DFT results

Tl2SnS3 (C2/m) by HSEsol -> formation energy -0.4 eV per atom
stibnite-type Bi2S3 by r2SCAN+rVV10 -> static dielectric constant 66 [experiment: static permittivity 100 (single crystal)]
cubic Dy2O3 by r2SCAN0 (remark: 4f levels left out) -> calculated band gap 6.6 eV [experiment: band gap 5.0 eV]
cesium erbium zinc telluride CsErZnTe3 (No. 63) by HSE06+D3 -> volume 33 Å³ per atom [experiment: volume 35.01 Å³/atom (153 K, diffraction)]